First-principles data

| formula | space group | theory | mean atomic volume [Å³/atom] | measured |
|---|---|---|---|---|
| SnGeSi<sub>6</sub>O<sub>16</sub> | C2/m, No. 12 | DFT (PBEsol) | 8.6 | - |
| rock-salt CaSe | Fm-3m | SevenNet-0 (machine-learned potential) | 26.5 | - |
| fcc Li | - | DFT (PBE) | 20.2 | volume = 21.35 Å³/atom (diffraction) |
| Sr<sub>2</sub>ZrTiO<sub>6</sub> | I4/m, No. 87 | PET-OMat-S (machine-learned potential) | 13.2 | - |
| ScInN2 | P3m1 | DFT (PBE) | 15.2 | - |
| CuPt-ordered GaAlAs2 | R3m | r2SCAN meta-GGA | 22.8 | - |
| ZrSi<sub>2</sub>N<sub>4</sub> | Imma, No. 74 | DFT (PBEsol) | 10.1 | - |
| zincblende InP | - | r²SCAN+D4 | 25.5 | volume = 25.03 Å³/atom (diffraction) |
| TlGaTe2 | I4/mcm | r2SCAN meta-GGA | 31.8 | volume = 30.48 Å³/atom (diffraction) |
| hcp Mg | P6<sub>3</sub>/mmc, No. 194 | DFT (PBE) | 22.9 | volume = 23.24 Å³/atom (diffraction) |
| YNbO<sub>4</sub> | P2/c, No. 13 | DFT (PBEsol) | 11.9 | YNbO4 (C2/c): volume = 12.36 Å³/atom (diffraction) |
| tetragonal perovskite BaTiO<sub>3</sub> | - | DFT (PBEsol) | 13.0 | volume = 12.85 Å³/atom (diffraction) |
| alpha-GeSe | Pnma | DFT-LDA | 21.3 | volume = 22.91 Å³/atom (diffraction) |
| NiAs-type CrSb | P6<sub>3</sub>/mmc, No. 194 | DFT (PBE) | 20.6 | volume = 19.88 Å³/atom (diffraction) |
| Cs2TlInI4 | P2/m | PET-OMAD-S (machine-learned potential) | 47.0 | - |
| PdAuSn<sub>8</sub> | C222, No. 21 | DFT (PBEsol) | 24.1 | - |